Q: What does DFT-r2SCAN give for GaAl3BN5 in #8?
A: The theoretical smallest direct gap is 4.075 eV.

Task: estimate the AK13 result for In5As3S3 in Pmm2.
Answer: theoretical smallest direct gap 1.325 eV

Task: estimate the mBEEF result for Sn2TiO4 (tin titanium oxide) in #135 (+3% [110] uniaxial strain).
Answer: theoretical smallest direct gap 1.367 eV
Experiment gives unstrained Sn2TiO4 (P42/mbc) a band gap of 1.5 eV (powder, surface photovoltage spectroscopy).

Q: What does DFT (LDA) give for Pb2ZrTiO6 (lead zirconium titanium oxide) in #25 (biaxially strained by +0.75% in the (001) plane)?
A: The theoretical smallest direct gap is 2.243 eV.

Q: What does SCAN0 give for Cu2CdO4 in I41/a (+3% biaxial strain in the (001) plane)?
A: The theoretical smallest direct gap is 2.775 eV.

Q: What does vdW-DF-cx give for Mg2Cd3ZnO6 (magnesium cadmium zinc oxide) in #10 (-1% [010] uniaxial strain)?
A: The theoretical smallest direct gap is 0.797 eV.

Q: What does evGW0@r2SCAN give for SrCaSn2O6 (strontium calcium tin oxide) in #123?
A: The theoretical smallest direct gap is 3.941 eV and the median energy of the optical transitions is 11.18 eV.

Task: estimate the DFT-r2SCAN result for In2GaAlSb2As2 in #8 (+1.6% [001] uniaxial strain).
Answer: theoretical smallest direct gap 0.229 eV